Simulation summary

RuCoNi [P3m1], (11-20) surface, 6.5 Å film / DFT (PBEsol) / net magnetization: 0.78 μ_B/atom
NiFe(11-20) [R-3m, no. 166], slab thickness = 7.5 Å / DFT (PBE) / net magnetization: 1.74 μ_B/atom
Mn2As (dimanganese arsenide) [P4/nmm, no. 129], (1 0 0) surface, slab thickness = 8.9 Å / WC / net magnetization: 1.79 μ_B/atom
CdCl2-type cobalt(II) chloride [R-3m, no. 166], 2D slab, 4 ML / rVV10 / net magnetization: 1.00 μ_B/atom
CdMnCl4 [P2/m], sheet, 1 layer / PBE+U / net magnetization: 0.83 μ_B/atom
CsCrCl3 (cesium chromium trichloride) [C2/m, no. 12], (0 1 0) surface, slab thickness = 14.2 Å / DFT (PBEsol) (remark: not the ground state) / net magnetization: 0.80 μ_B/atom
CrFeCoZn [F-43m], (110) surface, 6.1 Å film / DFT (PBEsol) / net magnetization: 1.48 μ_B/atom
CoFe(0 0 1) [P2/c, no. 13], slab thickness = 3.4 Å / DFT (PBEsol) / net magnetization: 2.31 μ_B/atom
AgP2VSe6 [C2, no. 5] / r2SCAN+D3(BJ) / net magnetization: 0.20 μ_B/atom; vs lab value: saturation moment per atom = 0.15 μB (isothermal magnetization)
AgCrTe2 [P-3m1, no. 164] / hybrid DFT (HSE06) / net magnetization: 0.75 μ_B/atom
MnBi (manganese bismuth), (10-10) slab, roughly 11 Å in thickness, outermost Bi sites occupied by As / DFT (PBEsol) / net magnetization: 1.80 μ_B/atom
RhCo2Pt3(1 0 1) [P4/mmm, no. 123], slab thickness = 10.6 Å / DFT (PBE) / net magnetization: 0.92 μ_B/atom
Fe2As (diiron arsenide) [P4/nmm, no. 129], (0 0 1) surface, slab thickness = 17.3 Å / revPBE / net magnetization: 1.10 μ_B/atom
CdO (cadmium(II) oxide), (110) slab, roughly 9 Å in thickness, outermost Cd sites occupied by Ni / DFT (PBEsol) / net magnetization: 0.18 μ_B/atom
ferrite (iron), (1 1 1) surface, slab thickness = 9.8 Å / DFT (PBE) / net magnetization: 2.38 μ_B/atom
MnP-type chromium arsenide(1 0 0), slab thickness = 8.4 Å / DFT (PBEsol) (remark: doubtful: the cells may differ in a second way, such as a distortion that only some of them made, so their differences needn't come from the stated change) / net magnetization: 1.29 μ_B/atom
Ag2Cr3Se5STe [P31m, no. 157] / rev-vdW-DF2 / net magnetization: 0.14 μ_B/atom
MgFe2O3 [I4/mmm], (001) surface, 19.3 Å film / DFT (PBE) / net magnetization: 1.33 μ_B/atom
L21 FeCo2In / RPBE / net magnetization: 1.27 μ_B/atom
H2CoO2 [P-3m1, no. 164], 2D slab, 3 ML / rev-vdW-DF2 / net magnetization: 0.60 μ_B/atom
Co (cobalt) [Fm-3m, no. 225] / DFT (PBE) / net magnetization: 1.61 μ_B/atom; vs lab value: saturation moment per atom = 1.74 μB (fcc, saturation magnetization)
RbNiCl3 [P63/mmc] / rSCAN / net magnetization: 0.40 μ_B/atom
Fe2O3 (iron(III) oxide) [R-3c, no. 167] / DFT (r2SCAN) / net magnetization: 1.33 μ_B/atom; vs lab value: Fe2O3 (γ (maghemite)): saturation moment per atom = 0.478 μB (0 K)
VPBr [P3m1, no. 156], 2D slab, 1 ML / PBE+D3(BJ) / net magnetization: 0.33 μ_B/atom
MnVO4 [Cmmm], (100) surface, 9.4 Å film / DFT (LDA) / net magnetization: 0.55 μ_B/atom
Re2CrMoO12, sheet / RPBE / net magnetization: 0.06 μ_B/atom
TiInO3 [R3c] / RPBE / net magnetization: 0.15 μ_B/atom
CoNi3B2 [Fmm2], (110) surface, 7.3 Å film / DFT (PBE) / net magnetization: 0.17 μ_B/atom
MnFeNi2(1 1 0) [Pmmm, no. 47], slab thickness = 8.3 Å / optB88-vdW / net magnetization: 1.97 μ_B/atom
rhombohedral BFO [R3c, no. 161] / DFT (PBE) (remark: not the ground state) / net magnetization: 0.75 μ_B/atom; vs lab value: BiFeO3 (perovskite): saturation moment per atom = 0.01 μB (in a saturating field, 5 K, weak ferromagnetism of canted antiferromagnet, epitaxial film, SQUID magnetometry)
NiSnBr6 [R3], sheet, 2 layers / DFT (PBEsol) / net magnetization: 0.25 μ_B/atom
VCo2Sn [Fm-3m] / DFT (LDA) / net magnetization: 0.61 μ_B/atom; vs lab value: saturation moment per atom = 0.302 μB (L2_1 Heusler)